DFT results

SnGe (space group P3m1, no. 156) (-2.4% (0001) biaxial strain) was studied in PET-OMat-S (machine-learned potential), where its atomic volume equals 29 Å³/atom.
Within GFN1-xTB (tight binding), InGaAlP₃ (space group Imm2, no. 44) (+2% (001) biaxial strain) is found to have an atomic volume of 24 Å³/atom.
Within PBE, Cu3Au-type MnZn₃ (alternating spin-up and spin-down (111) planes) is found to have an atomic volume of 14 Å³/atom. As measured, MnZn3 (Pm-3m) has a volume of 14.38 Å³/atom (diffraction).
LaFeO₃ (space group Pm3̄m, no. 221) (at 20 gigapascals) was studied in PBEsol, where its atomic volume equals 10 Å³/atom. Experiment gives LaFeO3 (Pnma) at ambient pressure a volume of 12.11 Å³/atom (diffraction).
WMoSe₄ (space group P6̄m2, no. 187) was studied in optB88-vdW, where its atomic volume equals 21 Å³/atom.
Hf₃Si₃As₈ (space group C2, no. 5) was studied in r2SCAN, where its atomic volume equals 22 Å³/atom.
CdMn2SnO6 (space group P-3m1) was studied in PET-OMat-S (machine-learned potential), where its atomic volume equals 12 Å³/atom.
Within PET-OMat-S (machine-learned potential), TiVO₄ (space group Pc, no. 7) is found to have an atomic volume of 11 Å³/atom.